Simulation summary

With DFT-r2SCAN, we obtain for elpasolite Cs2NaScF6 a cell volume per atom of 17 Å³/atom.
With DFT-r2SCAN, we obtain for ordered ScSe0.5S0.5 (space group R3m) a cell volume per atom of 19 Å³/atom.
Calculations on Y6Ni2Rh (space group Immm) with DFT-r2SCAN yield a cell volume per atom of 24 Å³/atom.
With DFT-r2SCAN, we obtain for Na2Te2O7 (space group Imma) a cell volume per atom of 12 Å³/atom.
Calculations on CaV5O7 (space group Cmcm) with DFT-HSE06 yield a cell volume per atom of 10 Å³/atom.
With DFT-PBEsol, we obtain for Ti2CdC MAX phase a cell volume per atom of 15 Å³/atom.
Experimentally, K2Cu(CO3)2 (Fdd2) has a volume of 14.11 Å³/atom (diffraction). Calculations on K2Cu(CO3)2 (space group Fdd2) with DFT-r2SCAN yield a cell volume per atom of 14 Å³/atom.
With DFT-r2SCAN, we obtain for Ag2HgSiTe2S2 (space group C2) a cell volume per atom of 26 Å³/atom.
Calculations on Ca2Zn7Al (space group P-4m2) with DFT-PBEsol yield a cell volume per atom of 18 Å³/atom.
With r2SCAN+rVV10, we obtain for Ba5Bi3O (space group I4/mcm) a cell volume per atom of 38 Å³/atom.
With DFT-PBEsol, we obtain for Ta2MnFe3 (space group P63/mmc) a cell volume per atom of 12 Å³/atom.
With DFT-r2SCAN, we obtain for YScO3 (space group Pnma) a cell volume per atom of 12 Å³/atom.
Calculations on CaNiGe2O6 (space group C2/c) with r2SCAN+U yield a cell volume per atom of 12 Å³/atom.
Calculations on pyrochlore Gd2Mo2O7 with DFT-r2SCAN yield a cell volume per atom of 13 Å³/atom.
Calculations on CuPS (space group Pbcn) with DFT-r2SCAN yield a cell volume per atom of 17 Å³/atom.
With DFT-r2SCAN, we obtain for Fe3Ga2Si4 (space group Cmcm) a cell volume per atom of 12 Å³/atom.